Computed values

Crystal  Symmetry  System  Method  Remark  Electron affinity (EA) [eV]  experiment
Pb2SnS2Se (11-20) surface  P3m1  film thickness 6.4 Å  HSE06@PBE  -  3.78  -
Mg3H2Cl4  -  (100) thin film, thickness: approx. 7 Å, indexing: ordered cell, substitution: I for outermost Cl  HSE06@PBE  -  2.85  -
half-Heusler niobium iron antimonide (1 1 0) surface  -  film thickness 4.2 Å  r2SCAN  -  4.09  -
barium chloride  -  (10-10) thin film, ca. 14 Å thick, outermost chlorine exchanged for fluorine  HSE06@PBE  -  1.57  -
Sb2AsClBr2  Pmn2_1  ultrathin sheet, 1 ML  PBE+D3(BJ)  doubtful: the cell's symmetry or starting geometry may have kept it from a lower structure  4.49  -
Sb2Se3  Pnma  sheet, 1 layer  PBE+D2  -  4.35  Sb2Se3 (Pnma): electron affinity = 4.15 eV
CuScSe2 (1 1 0) surface  I-42d  film thickness 6.0 Å  PBEsol  -  4.24  -
α-SnSe  Pnma  sheet, 2 layers  LDA  -  3.80  SnSe (orthorhombic (GeS-type, Pnma)): electron affinity = 4.03 eV ((100) face, photoemission plus optical absorption)